Compound; Symmetry; Case; Method; Remark; Formation energy [eV/atom]; lab value
HZO; I41/a; -; DFT-r2SCAN; doubtful: it includes the strain energy of another functional's geometry; -3.82; -
PdCo2; P63/mmc; -; PET-OMat-S (machine-learned potential); -; 0.20; -
Pb2SSe; R-3m; -; PET-OMat-S (machine-learned potential); -; -0.56; -
GeSiZr2; Pmn21; -; PET-MAD-S 1.6 (machine-learned potential); -; -0.93; -
Si5Sn; Imm2; -; DFT-PBE; doubtful: it includes the strain energy of another functional's geometry; 0.08; -
AlGaNP; P2221; -; DFT-PBEsol; doubtful: it includes the strain energy of another functional's geometry; -0.51; -
rock-salt SrTe; Fm-3m; -; DFT-PBE; -; -1.74; -
B27 iron monoboride; -; -; DFT-r2SCAN; doubtful: it includes the strain energy of another functional's geometry; -0.22; formation enthalpy = -71.13 kJ/mol, or -0.3686 eV/atom (298 K)
HfZrTi2O8; Imm2; -; DFT-PBE; -; -3.24; -
aluminium chloride; C2/m; -; PBE+D4; doubtful: it includes the strain energy of another functional's geometry; -1.69; formation enthalpy = -704.3 kJ/mol (298.15 K, evaluated thermochemical table)
Br4CoCr3S4; -; 2D sheet; DFT-r2SCAN; doubtful: it includes the strain energy of another functional's geometry; -0.96; -
Bi2Sb2STe5; C2/m; -; rVV10; doubtful: it includes the strain energy of another functional's geometry; -0.17; -
HgLiTe; Pnma; -; PET-OMAD-S (machine-learned potential); -; -0.45; -
AsNb2O10P; P-4m2; -; DFT-PBE; -; -2.21; -
AlGa2InS6; R3; -; DFT-r2SCAN; -; -0.79; -
YAl4GaN6; C2; -; MACE-MPA-0 (machine-learned potential); -; -1.00; -
AlAsW; I4mm; -; PET-OMat-S (machine-learned potential); -; -0.08; -
AuSb2Sn2; Aea2; -; SevenNet-l3i5 (machine-learned potential); -; -0.02; -
Ga8SSe7; P3m1; -; PET-OMat-S+D3(BJ) (machine-learned potential); -; -0.57; -
N2TaZr; P-6m2; -; PET-OMAD-S (machine-learned potential); -; -1.65; -
Al7MoPt3W; P312; -; PET-OMAD-S (machine-learned potential); -; -0.39; -
CdPbTe2; Pmn21; -; DFT-PBE; -; -0.34; -
Sc2TiSiO7; Cm; -; DFT-PBEsol; -; -3.32; -
In5GaSe6; Cm; sheet, 1 layer; DFT (LDA); doubtful: it includes the strain energy of another functional's geometry; -0.48; -